Compound & Symmetry & System & lab value & Theory & Result \\
\hline
tetragonal GaAgSe$_{2}$ & P$\bar{4}$m2 & - & GaAgSe2 (I-42d): band gap 1.79 eV (single crystal, 80 K, optical absorption edge) & HSE06 hybrid DFT & computed lowest direct band-gap energy E$_{dir}$ 0.937 eV \\
33R-SiC & R3m & - & SiC (3C, F-43m): smallest direct gap 6.0 eV (298 K) & HSE06 hybrid DFT & computed lowest direct band-gap energy E$_{dir}$ 4.164 eV \\
orthorhombic ZrSeTe & I2$_{1}$2$_{1}$2$_{1}$ & - & - & TPSS & computed lowest direct band-gap energy E$_{dir}$ 1.581 eV \\
tetragonal TiSc$_{2}$SrO$_{6}$ & P4/mmm & in the unit cell of SrSc$_{2}$HfO$_{6}$ & - & GW (G0W0@PBEsol) & computed lowest direct band-gap energy E$_{dir}$ 0.995 eV \\
AlB3N3P & P-6m2 & - & - & r²SCANh & computed lowest direct band-gap energy E$_{dir}$ 1.135 eV; median optical transition energy 6.588 eV \\
rhombohedral Pb$_{4}$ZnSe$_{5}$ & R$\bar{3}$m & - & - & r2SCAN meta-GGA & computed lowest direct band-gap energy E$_{dir}$ 0.562 eV \\
trigonal Pd$_{2}$ZrO$_{6}$ & P$\bar{3}$1m & - & - & vdW-DF & computed lowest direct band-gap energy E$_{dir}$ 0.907 eV \\
monoclinic C$_{5}$H$_{8}$S$_{3}$ & C2/c & - & - & DD-r²SCANH & computed lowest direct band-gap energy E$_{dir}$ 4.964 eV \\
monoclinic Hg$_{2}$Cd$_{3}$Se$_{2}$Te$_{3}$ & Cm & +1.6% (001) biaxial strain & - & HSEsol & computed lowest direct band-gap energy E$_{dir}$ 0.180 eV \\
monoclinic W$_{2}$SnHfO$_{10}$ & Cm & - & - & DFT (PBEsol) & computed lowest direct band-gap energy E$_{dir}$ 0.422 eV \\
1T-SnSe$_{2}$ & - & - & smallest direct gap 1.62 eV (CdI2 type (C6), direct transition, optical absorption) & HSE06+D3(BJ) & computed lowest direct band-gap energy E$_{dir}$ 1.856 eV; arithmetic mean of the Voigt and Reuss shear moduli 24.45 GPa; Young's modulus E in the Hill approximation 61.13 GPa; VRH Poisson's ratio 0.250; v$_{L}$ (polycrystal) 3.435 km/s; polycrystalline shear wave velocity 1.983 km/s \\
trigonal Hg$_{5}$Zn$_{3}$Se$_{4}$Te$_{4}$ & P3m1 & Cm atomic arrangement with 50% mixed pairs & - & HSEsol & computed lowest direct band-gap energy E$_{dir}$ 0.226 eV \\